Computed values

According to r2SCAN, Cu3Ni [C2/m] has a mean density of states in a window of roughly ±0.4 eV centred on E_F of 0.531 states/eV per atom and a largest atomic spin magnetic moment of 0.429 μB.
According to PBEsol, FeNi3 [I4/mmm] has a mean density of states in a window of roughly ±0.4 eV centred on E_F of 0.994 states/eV per atom, a spin polarisation in the vicinity of the Fermi level of -50.42 %, a maximum phonon frequency at Γ (simulation cell) of 282.8 cm^-1 and a largest atomic spin magnetic moment of 2.780 μB. Experimentally, FeNi3 (Pm-3m) has an ordered moment of 2.97 μB (for Fe, neutron diffraction).